compound; symmetry; case; experimental value; functional; remark; result
C2 W1 Zr2; P4/mbm, #127; -; -; PET-MAD-S 1.6 (machine-learned potential); -; "shear modulus (Hill average) 124.0 GPa; Young's modulus (Hill average) 309.5 GPa; elastic constant C11 406.9 GPa; elastic constant C12 137.0 GPa; elastic constant C13 95.27 GPa; elastic constant C33 382.8 GPa"
beta-CuCNS; R3m, #160; -2% biaxial strain in the (10-10) plane; "unstrained CuCNS (3-layer polytype, R3m): a = 3.857, c = 16.449 Å (powder X-ray diffraction); unstrained CuCNS (phase not stated): density = 2.846 g/cm³"; HSE06; -; "lattice constant c 16.09 Å; density 2.844 g/cm³; mean distance to the nearest neighbour 1.470 Å; shortest distance from C to its first shell of neighbours 1.159 Å; longest distance from C to its first shell of neighbours 1.159 Å"
Be3 Mg1 Se4; P-43m, #215; -1.5% biaxial strain in the (001) plane; -; GFN1-xTB (tight binding); -; volume 18 Å³/atom
Ge1 Ir1 Pd1; P4/nmm, #129; -1% biaxial strain in the (100) plane; -; PBEsol; -; "density of states within about 0.2 eV of the Fermi level 0.707 states/eV per atom; energy relative to the unstrained cell 2.497 meV/atom; mean in-plane stress, positive in tension -2.491 GPa"
Al1 As1 In2 Sb2; F222, #22; +3% uniaxial strain along [001]; -; MACE-MPA-0 (machine-learned potential); -; "energy relative to the unstrained cell 4.248 meV/atom; uniaxial stress, positive in tension 1.755 GPa"
zirconia; -; 2D sheet; -; PBEsol; -; mean in-plane Young's modulus of the sheet 157.7 N/m
Cu3 Mo4; Fmmm, #69; +1.2% uniaxial strain along [001]; -; r2SCAN; -; "longest distance from Mo to its first shell of neighbours 3.046 Å; mean transverse strain -0.386 %"
BiCrCl6; C2; spins 120° spiral; -; LDA+U; -; "largest spin moment on one atom 2.890 μB; energy relative to the parallel start -0.014 meV per Cr atom"
Ag3 Co1 Ni4; Cmmm, #65; -; -; PBEsol; -; volume 13 Å³/atom
stannous pyrophosphate; P21/c, #14; on the lattice of Cu2P2O7; -; HSE06; -; calculated band gap 3.1 eV
Al2 Ga3 In1 N6; R3, #146; -; -; PET-OMat-S (machine-learned potential); -; "shear modulus (Hill average) 102.1 GPa; Young's modulus (Hill average) 253.9 GPa; elastic constant C11 316.4 GPa; elastic constant C12 106.8 GPa; elastic constant C13 79.36 GPa; elastic constant C33 321.7 GPa"
CH4Bi2O; P-421m, #113; at 3 GPa; -; HISS; -; density of states within about 0.4 eV of the Fermi level 0.146 states/eV per atom
C18H10Cl2O2S2; P-1; at 2 GPa; -; r²SCAN+D4; doubtful; mean electron effective mass 4.74 m_e
Cr1 Ir6 Sc1; P4/mmm, #123; on the lattice of TiCrIr6; -; PBEsol; -; calculated band gap 0.0 eV
Eu1 Sb2 Zn2; P-3m1, #164; -; -; rMS-RPBEl; doubtful: it includes the strain energy of another functional's geometry; formation energy -0.5 eV/atom
Au1 Fe1 Hf1 Si2; I-4m2, #119; -; -; PBEsol; -; formation energy -0.4 eV/atom
Ta2Re2STe7; P3m1; -; -; r2SCAN; doubtful: it includes the strain energy of another functional's geometry; formation energy -0.2 eV/atom
Hf3 N7 Ta4; C2/m, #12; -; -; r²SCAN+SOC; -; volume 11 Å³/atom
Al1 As2 In2 P1; Pm, #6; -; -; r2SCAN; -; "hole mass (harmonic mean over directions) 0.160 m_e; median energy of the optical transitions 4.349 eV"
K1 O1 Tl1; C2/m, #12; -3.6% uniaxial strain along [010], other dimensions held; -; TASK; -; hole mass (harmonic mean over directions) 1.664 m_e
B2 Fe5 Ti1; Immm, #71; -; -; PET-OMat-S (machine-learned potential); -; lowest optical phonon at the zone centre (negative if imaginary) 109.0 cm⁻¹
O1 Pr1 Se2 V1; C2/m, #12; -0.5% biaxial strain in the (001) plane; -; PBEsol; -; net magnetic moment 0.8 μB/atom
Li2WF6; P-31m; P-31m order with 33% unlike pairs; -; PET-MAD-S 1.6 (machine-learned potential); -; "highest zone-centre vibration of the computed cell 559.7 cm⁻¹; energy relative to the P-31m order with 67% unlike pairs 526.4 meV/atom"
auricupride (Cu3Au); -; -; Debye temperature = 285 K (ordered L1_2, calorimetric); LDA; -; "Poisson's ratio (Hill average) 0.365; longitudinal speed of sound in a polycrystal 4.570 km/s; transverse speed of sound in a polycrystal 2.109 km/s; elastic Debye temperature 305.3 K"